Simulation summary

Al2 O1 Ti6 (space group P-3m1, no. 164) (under 3 GPa pressure) was studied in DFT-r2SCAN, where its unit-cell parameter a equals 5.743 angstrom, its unit-cell parameter c equals 4.643 angstrom, its ρ equals 4.471 g/cm3, its average distance from each atom to its closest neighbor equals 2.247 angstrom, its shortest Ti–neighbor distance in the first coordination shell equals 2.087 angstrom and its largest Ti–ligand distance in the first coordination shell equals 2.087 angstrom. Within DFT-r2SCAN, Al1 Ga3 N3 P1 (space group R3m, no. 160) is found to have a unit-cell parameter a of 6.663 angstrom, a unit-cell parameter c of 8.232 angstrom, a ρ of 4.866 g/cm3 and an average distance from each atom to its closest neighbor of 1.998 angstrom. C₂₂H₁₂N₂O₂S (space group P-1, no. 2) (under 0.5 GPa pressure) was studied in rVV10, where its unit-cell parameter a equals 6.998 angstrom, its unit-cell parameter b equals 10.41 angstrom, its unit-cell parameter c equals 10.53 angstrom, its ρ equals 1.635 g/cm3, its average distance from each atom to its closest neighbor equals 1.206 angstrom and its shortest H–neighbor distance in the first coordination shell equals 1.082 angstrom. When C22H12N2O2S (P-1) is measured, a = 7.175, b = 10.612, c = 10.682 Å (173.1 K, X-ray diffraction, on the paper's own axes). Within DFT-r2SCAN, Cr3 S4 (space group R-3, no. 148) (under 2 GPa pressure) is found to have a unit-cell parameter a of 8.698 angstrom, a unit-cell parameter c of 10.08 angstrom, a ρ of 4.286 g/cm3, an average distance from each atom to its closest neighbor of 2.263 angstrom, a shortest Cr–neighbor distance in the first coordination shell of 2.261 angstrom and a largest Cr–ligand distance in the first coordination shell of 2.940 angstrom. Measurements on Cr3 S4 (brezinaite, C2/m) at ambient pressure find a density of 4.12 g/cm³ (calculated from X-ray cell). Within DFT-HSE06, Bi2 Ni1 Ru1 Ti2 (space group I-42d, no. 122) is found to have a unit-cell parameter a of 6.117 angstrom, a unit-cell parameter c of 12.19 angstrom, a ρ of 9.805 g/cm3, an average distance from each atom to its closest neighbor of 2.594 angstrom, a shortest Bi–neighbor distance in the first coordination shell of 2.586 angstrom and a largest Bi–ligand distance in the first coordination shell of 3.085 angstrom. Co2 Fe1 N1 Pt1 (space group P4/mmm, no. 123) was studied in DFT-PBEsol, where its unit-cell parameter a equals 3.739 angstrom, its unit-cell parameter c equals 3.820 angstrom, its ρ equals 11.91 g/cm3, its average distance from each atom to its closest neighbor equals 2.032 angstrom, its shortest Co–neighbor distance in the first coordination shell equals 1.869 angstrom and its largest Co–ligand distance in the first coordination shell equals 1.869 angstrom. In2 Ta3 (space group R-3m, no. 166) (under 2 GPa pressure) was studied in DFT-r2SCAN, where its unit-cell parameter a equals 4.802 angstrom, its unit-cell parameter c equals 14.26 angstrom, its ρ equals 13.51 g/cm3, its average distance from each atom to its closest neighbor equals 2.773 angstrom and its ⟨dNN⟩ (Ta site, 14-fold coordination) equals 3.105 angstrom. Mo1 S2 Se2 Ta1 (space group P-6m2, no. 187) (+0.8% biaxial strain parallel to (0001)) was studied in r2SCAN+D3(BJ), where its unit-cell parameter a equals 3.338 angstrom, its unit-cell parameter c equals 12.55 angstrom, its ρ equals 6.843 g/cm3, its average distance from each atom to its closest neighbor equals 2.501 angstrom, its shortest Ta–neighbor distance in the first coordination shell equals 2.471 angstrom and its largest Ta–ligand distance in the first coordination shell equals 2.471 angstrom. Within DFT-r2SCAN, Ca3 Hf2 O9 Sn1 (space group P4/mmm, no. 123) (under 1.5 GPa pressure) is found to have a unit-cell parameter a of 4.049 angstrom, a unit-cell parameter c of 12.09 angstrom, a ρ of 6.197 g/cm3, an average distance from each atom to its closest neighbor of 2.181 angstrom and a ⟨dNN⟩ (Ca site, 12-fold coordination) of 2.859 angstrom. ZrNi2Si3 (space group I4/mmm) was studied in DFT-r2SCAN, where its unit-cell parameter a equals 3.785 angstrom, its unit-cell parameter c equals 23.34 angstrom, its ρ equals 5.817 g/cm3 and its average distance from each atom to its closest neighbor equals 2.340 angstrom. Ag1 In1 Sn1 (space group C2/m, no. 12) (-2% [001] uniaxial strain) was studied in DFT-r2SCAN, where its unit-cell parameter a equals 7.937 angstrom, its unit-cell parameter b equals 4.570 angstrom, its unit-cell parameter c equals 8.531 angstrom, its ρ equals 7.640 g/cm3, its average distance from each atom to its closest neighbor equals 2.833 angstrom and its shortest Ag–neighbor distance in the first coordination shell equals 2.804 angstrom. Within DFT-r2SCAN, ordered Si₀.₃₇₅Ge₀.₆₂₅O₂ (space group P1, no. 1) (under 6 GPa pressure) is found to have a unit-cell parameter a of 7.063 angstrom, a unit-cell parameter b of 7.129 angstrom, a unit-cell parameter c of 7.234 angstrom, a ρ of 4.149 g/cm3, an average distance from each atom to its closest neighbor of 1.650 angstrom and a shortest Si–neighbor distance in the first coordination shell of 1.590 angstrom. alpha-tetrathiafulvalene (C₆H₄S₄) (under 8 GPa pressure) was studied in r2SCAN+D3(BJ), where its unit-cell parameter a equals 6.840 angstrom, its unit-cell parameter b equals 3.458 angstrom, its unit-cell parameter c equals 12.66 angstrom, its ρ equals 2.308 g/cm3, its average distance from each atom to its closest neighbor equals 1.299 angstrom and its shortest C–neighbor distance in the first coordination shell equals 1.074 angstrom. In experiments on C6H4S4 (P21/c), a = 7.364, b = 4.023, c = 13.922 Å (295 K, X-ray diffraction, on the paper's own axes). Cu3Ti-type Cu₃Sn was studied in DFT-r2SCAN, where its unit-cell parameter a equals 4.287 angstrom, its unit-cell parameter b equals 5.485 angstrom, its unit-cell parameter c equals 4.786 angstrom, its ρ equals 9.129 g/cm3 and its average distance from each atom to its closest neighbor equals 2.612 angstrom. When it is measured, a = 4.32, b = 5.49, c = 4.74 Å (diffraction, on the paper's own axes) and the density is 8.9 g/cm³ (orthorhombic Cu3Ti type). Within DFT-PBEsol, ordered Sn₀.₂₅Ge₀.₇₅S (space group Pmmm, no. 47) is found to have a unit-cell parameter a of 3.842 angstrom, a unit-cell parameter b of 5.456 angstrom, a unit-cell parameter c of 7.718 angstrom, a ρ of 4.770 g/cm3 and an average distance from each atom to its closest neighbor of 2.685 angstrom. Within DFT-r2SCAN, Al1 Mg2 Zn1 (space group Pm, no. 6) is found to have a unit-cell parameter a of 3.175 angstrom, a unit-cell parameter b of 4.361 angstrom, a unit-cell parameter c of 5.565 angstrom, a ρ of 3.162 g/cm3 and an average distance from each atom to its closest neighbor of 2.728 angstrom. Al5 As5 In1 Sb1 (space group Cm, no. 8) (-0.8% [010] uniaxial strain) was studied in DFT-HSE06, where its unit-cell parameter a equals 13.68 angstrom, its unit-cell parameter b equals 4.084 angstrom, its unit-cell parameter c equals 11.71 angstrom, its ρ equals 4.192 g/cm3, its average distance from each atom to its closest neighbor equals 2.481 angstrom and its shortest Al–neighbor distance in the first coordination shell equals 2.422 angstrom. monoclinic tungsten(VI) oxide (space group P2₁/c, no. 14) (+1% biaxial strain parallel to (010)) was studied in DFT-PBEsol, where its unit-cell parameter a equals 7.719 angstrom, its unit-cell parameter b equals 7.484 angstrom, its unit-cell parameter c equals 10.89 angstrom, its ρ equals 6.913 g/cm3, its average distance from each atom to its closest neighbor equals 1.801 angstrom and its shortest W–neighbor distance in the first coordination shell equals 1.781 angstrom. In the lab, WO3 (monoclinic, P21/c) shows a = 7.297, b = 7.528, c = 7.68 Å (powder, P21/n setting, XRD Rietveld refinement, on the paper's own axes). In the lab, unstrained WO3 (P21/c) shows a density of 7.16 g/cm³ (crystalline, approximate). Within DFT-r2SCAN, wurtzite-derived Mg2SbN3 (space group Cmc21) is found to have a unit-cell parameter a of 10.25 angstrom, a unit-cell parameter b of 5.894 angstrom, a unit-cell parameter c of 5.357 angstrom, a ρ of 4.357 g/cm3 and an average distance from each atom to its closest neighbor of 2.008 angstrom. Within HSE06+D3, H1 I3 (space group P2₁/m, no. 11) (under 6 GPa pressure) is found to have a unit-cell parameter a of 5.357 angstrom, a unit-cell parameter b of 3.904 angstrom, a unit-cell parameter c of 10.63 angstrom, a ρ of 5.816 g/cm3, an average distance from each atom to its closest neighbor of 2.141 angstrom and a shortest I–neighbor distance in the first coordination shell of 1.631 angstrom. C1 Ge1 Si1 (space group I-4m2, no. 119) (+3% biaxial strain parallel to (001)) was studied in DFT-r2SCAN, where its unit-cell parameter a equals 3.484 angstrom, its unit-cell parameter c equals 14.37 angstrom, its ρ equals 4.292 g/cm3, its average distance from each atom to its closest neighbor equals 2.066 angstrom, its shortest C–neighbor distance in the first coordination shell equals 2.010 angstrom and its largest C–ligand distance in the first coordination shell equals 2.058 angstrom. Within DFT-HSE06, Ca1 F12 Ni4 Sr1 (space group C2/m, no. 12) (-1% biaxial strain parallel to (001)) is found to have a unit-cell parameter a of 11.32 angstrom, a unit-cell parameter b of 9.014 angstrom, a unit-cell parameter c of 5.295 angstrom, a ρ of 4.077 g/cm3, an average distance from each atom to its closest neighbor of 2.039 angstrom and a shortest F–neighbor distance in the first coordination shell of 1.984 angstrom. Within DFT-PBEsol, Co1 Ge4 Pt7 (space group Pm, no. 6) is found to have a unit-cell parameter a of 5.657 angstrom, a unit-cell parameter b of 3.999 angstrom, a unit-cell parameter c of 7.794 angstrom, a ρ of 16.15 g/cm3, an average distance from each atom to its closest neighbor of 2.476 angstrom and a ∠(a, c) of the conventional cell of 90.66 degrees. As4 Te3 (space group R-3m, no. 166) was studied in r2SCAN+D3(BJ), where its unit-cell parameter a equals 3.986 angstrom, its unit-cell parameter c equals 38.98 angstrom, its ρ equals 6.339 g/cm3, its average distance from each atom to its closest neighbor equals 2.772 angstrom, its shortest As–neighbor distance in the first coordination shell equals 2.604 angstrom and its largest As–ligand distance in the first coordination shell equals 2.966 angstrom.